PtSn2VS8 in P2/m, -3.6% axial strain in the [100] direction by vdW-DF-cx => density of states within about 0.4 eV of the Fermi level 0.310 states/eV per atom, spin polarisation near the Fermi level 58.34 %, largest spin moment on one atom 1.167 μB
Ni3PdB2 in Fmm2 by r2SCAN meta-GGA => density of states within about 0.2 eV of the Fermi level 0.551 states/eV per atom
ordered Mg0.5Zn0.375Cd0.125S in C2 by PET-MAD-S 1.6 (machine-learned potential) (remark: without LO-TO splitting) => highest zone-center phonon frequency 372 cm-1
fcc argon in Fm-3m by rVV10 => calculated band gap 8.3 eV; vs experimental value: band gap = 14.15 eV
TiMn2Ga in P4/mmm by TM (remark: doubtful) => density of states within about 0.2 eV of the Fermi level 0.453 states/eV per atom, mean Fermi velocity 2.685 10⁵ m/s, spin polarisation near the Fermi level -49.07 %, largest spin moment on one atom 1.858 μB
elemental silicon in P42/mnm by LC-ωPBE => calculated band gap 6.3 eV; vs experimental value: Si (crystalline, Fd-3m): band gap = 1.1 eV
Mg2CdZnO4 in P3m1, -1.2% biaxial strain in the (0001) plane by HISS => calculated band gap 3.0 eV
Ti2ZnSrN4 in P4mm by HSE12s => calculated band gap 1.2 eV
Cs2Cd2AsBi in P4mm by DFT (PBEsol) => formation energy -0.4 eV/atom
AlIrNbLi in F-43m by optB86b-vdW => volume 15 Å³/atom
Pd5Ni7Ti2Sc2 in I-42m, +3% equibiaxial strain in (001), other strain components zero by DFT (PBEsol) => density of states within about 0.4 eV of the Fermi level 0.835 states/eV per atom, energy relative to the unstrained cell 26.62 meV/atom, mean in-plane stress, positive in tension 10.37 GPa
V2W5 in C2/m by r2SCAN meta-GGA => volume 15 Å³/atom
SnHfS2Te2 in P-3m1 by vdW-DF2 => formation energy -0.6 eV/atom
LiBaSr3B3N6 in R-3m by mTASK => calculated band gap 4.6 eV
CuAu-type copper indium disulfide by HSE06 hybrid DFT => formation energy -0.6 eV/atom; vs experimental value: CuInS2 (I-42d): formation enthalpy = -222 kJ/mol (give or take 0.034, from 902 to 1,110 K, by Knudsen-cell mass spectrometry)
HfGeSe4 in I41/a by SevenNet-l3i5 (machine-learned potential) => volume 24 Å³/atom
MnAl2TiO6 in R3, +1% biaxial strain in the (0001) plane, other dimensions held by r2SCAN+rVV10 (remark: not the ground state) => calculated band gap 1.6 eV
HfAgCuRb2Te4 in C222, under 2 GPa pressure by r2SCAN meta-GGA => calculated band gap 1.5 eV
Te2SeSO8 in Cm by r2SCAN meta-GGA => mean electron effective mass 0.57 m_e
hafnium(III) nitride in P63/mmc, -2.25% axial strain in the [0001] direction by r2SCAN meta-GGA => lattice constant a 3.156 Å, lattice constant c 5.305 Å, density 13.97 g/cm³, mean distance to the nearest neighbour 2.254 Å, shortest distance from Hf to its first shell of neighbours 2.254 Å, longest distance from Hf to its first shell of neighbours 2.254 Å; vs experimental value: unstrained HfN (Fm-3m): density = 13840 kg/m³
InCo6Fe5 in Immm, +1.6% equibiaxial strain in (001), other strain components zero by HSE06 hybrid DFT => net magnetic moment 2.1 μB/atom
Ga2NiMn in P4/mmm by DFT (PBEsol) => formation energy -0.3 eV/atom
BaLa5S8 in I-4 by PET-OMat-S (machine-learned potential) => elastic constant C44 28.17 GPa, Poisson's ratio (Hill average) 0.296, longitudinal speed of sound in a polycrystal 4.501 km/s, transverse speed of sound in a polycrystal 2.424 km/s, elastic Debye temperature 276.4 K
USbBi in P4/nmm, +1.2% biaxial strain parallel to (001) by PET-OMat-S (machine-learned potential) => energy relative to the unstrained cell 4.081 meV/atom, mean in-plane stress, positive in tension 1.867 GPa
ZrTi5MoN7 in R3m by SevenNet-l3i5 (machine-learned potential) => bulk modulus 282 GPa
OsMoTa2 in Fm-3m, lattice parameters set to Ta2MoFe values by rSCAN => density of states within about 0.2 eV of the Fermi level 0.251 states/eV per atom, mean Fermi velocity 5.269 10⁵ m/s
Bi2Te3 in I41md by r2SCAN meta-GGA (remark: doubtful: it relaxed to a cell whose proportions differ from the given one's by over 8%) => calculated band gap 0.7 eV; vs experimental value: Bi2Te3 (R-3m): band gap = 0.15 eV (0 K)
CoAu2Ga2 in P3m1 by HSEsol (remark: doubtful) => volume 17 Å³/atom
GaTlF6 in R-3 by TASK => calculated smallest direct gap 4.606 eV
InScTe2 in P-3m1 by DFT (PBEsol) => volume 30 Å³/atom
GaW2C in P63/mmc by SevenNet-0 (machine-learned potential) (remark: without LO-TO splitting) => highest zone-center phonon frequency 613 cm-1
BiCaBaF in P4/nmm by PET-MAD-S 1.6 (machine-learned potential) => shear modulus (Hill average) 18.56 GPa, Young's modulus (Hill average) 46.86 GPa, elastic constant C11 60.10 GPa, elastic constant C12 16.30 GPa, elastic constant C13 23.98 GPa, elastic constant C33 47.19 GPa